* (101)-oriented tetragonal Sb2 Ti5 Zn1 surface (space group I4/mcm), film thickness 11.4 Å: HSE work function 3.7 eV
* (100)-oriented orthorhombic Co1 Yb3 surface (space group Pnma), film thickness 3.6 Å: r²SCAN+SOC work function 2.5 eV
* (100)-oriented tetragonal C1 Ga1 Ti3 surface (space group P4/mbm), film thickness 11.6 Å: DFT-LDA work function 2.6 eV
* (010)-oriented monoclinic Fe3 Si4 surface (space group C2/m), film thickness 7.2 Å: r²SCAN+rVV10 work function 4.7 eV
* (101)-oriented tetragonal Pt1 Ta2 surface (space group I4/mcm), film thickness 12.0 Å: DFT-LDA work function 4.3 eV
* (101)-oriented tetragonal Ga6 Y1 surface (space group P4/nbm), film thickness 4.6 Å: GGA-PBEsol work function 4.4 eV
* Hf5 Rh4 Ru1, (110)-oriented film, thickness ~9 Å, Cu replacing the outermost Rh atoms: HISS work function 4.2 eV
* (11-20)-oriented trigonal Fe1 Mn1 Ni1 Pd1 surface (space group P3m1), film thickness 6.4 Å: GGA-PBEsol (remark: doubtful) work function 4.4 eV
* Pt4Cu3Sn (space group I4/mmm), (100) surface, 10.0 Å film: optB88-vdW work function 5.1 eV
* Te (space group Pm-3m), (001) surface, 16.2 Å film: r²SCAN work function 4.8 eV; vs observed: Te (P3121): work function 4.7 eV (contact potential)
* (110)-oriented cubic Bi1 Ni1 Zr1 surface (space group F-43m), film thickness 11.0 Å: SCAN+rVV10 work function 4.2 eV
* (100)-oriented tetragonal Ge1 Mg2 Pt1 Sr1 surface (space group I4mm), film thickness 6.6 Å: GGA-PBEsol work function 3.3 eV
* Hf5In (space group P-62m), (10-10) surface, 18.8 Å film: r²SCAN+D3(BJ) work function 3.2 eV
* hexagonal Pt1 Te2 (space group P6_3mc), 2D slab, 4L: r²SCAN+rVV10 work function 4.4 eV; vs observed: Pt1 Te2 (1T, P-3m1): work function 4.65 eV (single crystal, (001) face, ultraviolet photoelectron spectroscopy)
* (100)-oriented tetragonal Au2 Rh1 Sc1 surface (space group I-4m2), film thickness 4.0 Å: HSE work function 4.2 eV
* Nb2MoCo (space group Fm-3m), (110) surface, 6.6 Å film: r²SCAN (remark: doubtful) work function 4.5 eV
* (10-10)-oriented rhombohedral Rh1 Ru5 surface (space group R32), film thickness 6.7 Å: r²SCAN+D3(BJ) work function 4.5 eV
* (001)-oriented monoclinic Nb8 Ta3 surface (space group C2/m), film thickness 18.6 Å: HSE work function 3.7 eV
* (010)-oriented monoclinic Co2 Ge3 surface (space group C2/c), film thickness 4.9 Å: r²SCAN work function 4.7 eV
* Pt6Cu5Sb (space group Immm), (001) surface, 11.9 Å film: r²SCAN work function 5.1 eV
* Mg4ZnIn5 (space group P4/mmm), (101) surface, 6.3 Å film: DFT-LDA work function 3.9 eV
* (110)-oriented tetragonal Nb1 Ti1 surface (space group P4/nmm), film thickness 6.9 Å: OFR2 work function 4.5 eV
* (10-10)-oriented hexagonal As2 Hf6 V1 surface (space group P-62m), film thickness 19.1 Å: TASK work function 3.2 eV
* (001)-oriented orthorhombic Au2 Ti1 Zn2 surface (space group Cmcm), film thickness 6.5 Å: r²SCAN+SOC work function 4.4 eV